Compound, Space group, System, Functional, Remark, Result, lab value
L11 PtCo, R-3m, -, SevenNet-0 (machine-learned potential), -, V/N 13.7 A^3/atom, PtCo (P4/mmm): volume 13.34 Å³/atom (diffraction)
CoIr2Si6, Immm, -, PET-OMat-S (machine-learned potential), -, compression modulus 162 GPa, -
hexagonal delafossite copper scandium oxide, -, -, PBE0, -, calculated minimum direct band gap 4.514 eV, "CuScO2 (3-layer polytype, R-3m): optical gap 3.88 eV (powder, UV-vis absorption spectra)"
AlN (aluminum nitride), -, -, DFT-LDA, -, V/N 10.2 A^3/atom, volume 10.43 Å³/atom (diffraction)
NaBiH6, R-3, +1.5% biaxial strain in the (0001) plane, GGA-PBEsol, doubtful, mean density of states in a window of roughly ±0.2 eV centred on E_F 0.073 states/eV per atom, -
orthorhombic MoWTa₂C₄, #38, under biaxial strain of -1.5% in the (010) plane, GGA-PBE, -, mean density of states in a window of roughly ±0.2 eV centred on E_F 0.618 states/eV per atom, -
Al2SiO5, Pnnm, +4.5% uniaxial strain along [001], PW91, -, electron band mass 0.53 m_0, -
tetragonal Nb₅Ge₃, #140, under biaxial strain of +1% in the (001) plane, GGA-PBE, -, calculated band gap 0.00 eV, "unstrained Nb5Ge3 (I4/mcm): band gap 0 eV (a metal, no gap)"
NaMgHBr2, Pmmm, -, GGA-PBEsol, without LO-TO splitting, highest Γ-point phonon frequency 1516 cm^-1, -
orthorhombic Al₂In₂AsPSb₂, #25, "uniaxial [100] strain of -4.5%, laterally clamped", PBE0, "doubtful: the run may have ended in a false, metastable or unconverged electronic or spin state", calculated minimum direct band gap 0.330 eV, -
hexagonal K₂NCl, #187, -, GGA-PBE, -, formation energy -0.88 eV per atom, -
orthorhombic AlB₅P₆, #38, -, r2SCAN+rVV10, doubtful: it includes the strain energy of another functional's geometry, formation energy 0.06 eV per atom, -
tetragonal Tl₅CuSe₈, #111, -, GGA-PBEsol, -, formation energy -0.15 eV per atom, -
W2Mo5, C2/m, -, WC, -, V/N 15.6 A^3/atom, -
tetragonal Zr₂PbCaO₆, #123, -, GGA-PBEsol, -, "density 6.241 g/cm³; ⟨d_NN⟩ 2.220 angstrom; lattice parameter along the a axis 4.119 angstrom; lattice parameter c 8.247 angstrom; ⟨d_NN⟩ (Zr site, 6-fold coordination) 2.061 angstrom", -
orthorhombic Pb₃Si₅, #25, -, GGA-PBEsol, -, mean density of states in a window of roughly ±0.2 eV centred on E_F 0.279 states/eV per atom, -